First-principles data

At the HSE06 hybrid DFT level, KLaSe<sub>2</sub> (space group P-3m1) shows a calculated E<sub>g</sub> of 3.09 eV. According to r2SCAN meta-GGA, LaYNiCu (space group Amm2) has a lattice parameter along the a axis of 4.383 Å, a cell length b of 3.810 Å, a c-axis lattice parameter of 10.70 Å, a mass density of 6.508 g/cm³ and a mean nearest-neighbor separation of 2.771 Å. At the DFT (PBEsol) level, MAX-phase CGaTa<sub>2</sub> ((0001) in-plane biaxial strain of -1.2%) shows a lowest ω<sub>opt</sub>(Γ) (< 0 if imaginary) of 62.66 1/cm. According to DFT (PBEsol), Al<sub>2</sub>InLaSi (space group I4mm) has a room-temperature resistivity of 32.9 μΩ·cm. According to r²SCAN+SOC, K2MgTe2 (space group Ibam) has a volume per atom of 37.9 Å3/atom. At the HSE06 hybrid DFT level, CdMg<sub>3</sub>O<sub>4</sub> (space group Imm2) shows a calculated E<sub>g</sub> of 3.33 eV. At the DFT-LDA level, Cs3KH4O4 (space group P1) shows a calculated E<sub>g</sub> of 3.44 eV. According to HSE06 hybrid DFT, AlGa<sub>3</sub>La<sub>4</sub> (space group Cm) ((001) in-plane biaxial strain of -2%) has an electronic DOS in a window of about ±0.2 eV centered on the Fermi energy of 0.656 states/eV per atom, an E<sub>strained</sub> − E<sub>unstrained</sub> of 6.786 meV/atom and an average of the two in-plane principal stresses (tension taken as positive) of -1.758 GPa. At the HSE06 hybrid DFT level, BaLaPd<sub>2</sub>Sb<sub>2</sub> (space group P-3m1) shows a calculated E<sub>g</sub> of 0.00 eV. According to HSE06 hybrid DFT, Au<sub>3</sub>H<sub>3</sub>La<sub>3</sub>P<sub>2</sub>Sb (space group R3) has a mass density of 8.802 g/cm³, a mean nearest-neighbor separation of 2.178 Å, a lattice parameter along the a axis of 7.512 Å, a c-axis lattice parameter of 13.83 Å and a P–neighbour distance averaged over the 3 closest atoms of 2.487 Å. At the vdW-DF-cx level, Br<sub>6</sub>Li<sub>2</sub>RbSb (space group R-3) ((0001) in-plane biaxial strain of +0.8%) shows a lowest ω<sub>opt</sub>(Γ) (< 0 if imaginary) of 44.00 1/cm. At the MACE-MPA-0 (machine-learned potential) level, CaCoSn (space group P4/nmm) shows a lowest ω<sub>opt</sub>(Γ) (< 0 if imaginary) of 75.82 1/cm. At the r2SCAN meta-GGA level, gallium monoarsenide (space group P6<sub>3</sub>/mmc) (remark: without LO-TO splitting) shows an ω<sub>max</sub>(Γ) of 174 1/cm. In experiments on GaAs (F-43m), the highest zone-centre phonon is 267.5 cm⁻¹ (zone-centre TO phonon). According to DFT (PBEsol), NiCoSe2 (space group R-3m) has a polycrystalline longitudinal sound velocity of 4.401 km s⁻¹, a polycrystalline transverse sound velocity of 1.988 km s⁻¹ and a θ<sub>D</sub>^el of 259.5 K. At the r2SCAN meta-GGA level, CdHg<sub>2</sub>S<sub>5</sub>SeZn<sub>3</sub> (space group Cm) (in the MgZn<sub>3</sub>Hg<sub>2</sub>S<sub>5</sub>Se lattice) shows a lowest ω<sub>opt</sub>(Γ) (< 0 if imaginary) of 10.24 1/cm. At the evGW@r²SCAN level, Ga<sub>2</sub>In<sub>3</sub>P<sub>2</sub>Sb<sub>3</sub> (space group C2) ((010) in-plane biaxial strain of -0.8%) shows a calculated direct band gap of 0.915 eV.